r2SCAN run on KBaTa2O6 (P4/mmm) finished: elastic shear modulus = 118 GPa, Young modulus = 295 GPa
r²SCAN+rVV10 run on BiCuTe2 (Pnma) finished: elastic shear modulus = 19 GPa, Young modulus = 49 GPa
r2SCAN run on Ti2MgTe4 (C2/m) finished: elastic shear modulus = 28 GPa, Young modulus = 69 GPa
r2SCAN run on Co3Be2B (Cmmm) finished: elastic shear modulus = 156 GPa, Young modulus = 388 GPa
r2SCAN run on BiTl3Au (P42/mnm) finished: elastic shear modulus = 3 GPa, Young modulus = 10 GPa
r²SCAN+U run on Co3BiLi2O8 (R-3m) finished: elastic shear modulus = 79 GPa, Young modulus = 198 GPa
r2SCAN run on Sc2MgO4 (Fd-3m) finished: elastic shear modulus = 81 GPa, Young modulus = 207 GPa
r2SCAN run on yttrium barium copper oxide (Ba2YCu3O7) (Pmmm) finished: elastic shear modulus = 65 GPa, Young modulus = 167 GPa [experiment: shear modulus = 63.1 GPa (corrected for porosity, extrapolated to 0 K, by ultrasonic pulse-echo measurement, on a polycrystal), Young's modulus = 182 GPa (orthorhombic, 300 K, self-flux grown, AFM force spectroscopy)]
r²SCAN+rVV10 run on SnLa3N (Pm-3m) finished: elastic shear modulus = 46 GPa, Young modulus = 115 GPa
r2SCAN run on Sc4GeSe3 (I4/mmm) finished: elastic shear modulus = 56 GPa, Young modulus = 138 GPa
r2SCAN run on spinel Ti2LiO4 finished: elastic shear modulus = 74 GPa, Young modulus = 189 GPa
r²SCAN+rVV10 run on Mg3Sc9O2 (P-3m1) finished: elastic shear modulus = 51 GPa, Young modulus = 124 GPa
r2SCAN run on TaPaO5 (C2/c) finished: elastic shear modulus = 92 GPa, Young modulus = 241 GPa
r2SCAN run on CuRh2 (P-3m1) finished: elastic shear modulus = 110 GPa, Young modulus = 286 GPa
r²SCAN+U run on SrZnCoP2O8 (P-1) finished: elastic shear modulus = 43 GPa, Young modulus = 111 GPa
r2SCAN run on titanite-type TaAlCaO5 finished: elastic shear modulus = 47 GPa, Young modulus = 126 GPa